Calculated properties

## TiAl2 (space group P6_3/mmc, hexagonal), neutral Ti monovacancy, 36-atom cell
PBEsol results
density of electronic states g(E) within roughly 0.4 eV on either side of the Fermi level: 0.525 states/eV per atom

## Mg2CdZnO4 (010) surface (space group Cm, monoclinic), 6.7 Å film
HSE06 results
ionization potential (IP): 6.56 eV

## TiNi6Al (space group P4/mmm)
r2SCAN results
density of electronic states g(E) within roughly 0.4 eV on either side of the Fermi level: 0.728 states/eV per atom

## Cd4Zn6Se3STe6 (space group Cm, monoclinic)
Stillinger-Weber (force field) results
isotropic aggregate V_S: 2.092 km s⁻¹
θ_D from elastic constants: 230.2 K

## Mn2NiO8 (space group P-3, trigonal), sheet, 3 layers
r2SCAN+rVV10 results
conduction band minimum below the vacuum level: 7.13 eV

## zincblende magnesium sulfide
r2SCAN results
volume per atom: 22.7 Å3/atom
measured: MgS (Fm-3m): volume 17.61 Å³/atom (diffraction)

## Sc3Zr3MnBiSb (space group P-6, hexagonal)
MACE-MPA-0 (machine-learned potential) results
isotropic aggregate V_S: 2.385 km s⁻¹
θ_D from elastic constants: 279.4 K

## HfZr2Rh2NiAl3 (space group Cm, monoclinic), neutral Hf-on-Rh antisite, 27-atom cell
optB88-vdW results
density of electronic states g(E) within roughly 0.4 eV on either side of the Fermi level: 0.556 states/eV per atom

## AlCu (010) surface (space group P2_1/m, monoclinic), 11.9 Å film
LDA results
density of electronic states g(E) within roughly 0.2 eV on either side of the Fermi level: 0.308 states/eV per atom

## pyrite-type lead dioxide (110) surface, 7.6 Å film
HSE06 results
computed energy band gap: 0.93 eV
measured: bulk PbO2 (β, P42/mnm): optical gap 1.7 eV

## Li2Ba2PSb (space group P-6m2)
HSE06 results
enthalpy of formation: -1.05 eV atom⁻¹

## OsRuP4 (space group P2/m, monoclinic)
HSE06 results
computed energy band gap: 1.18 eV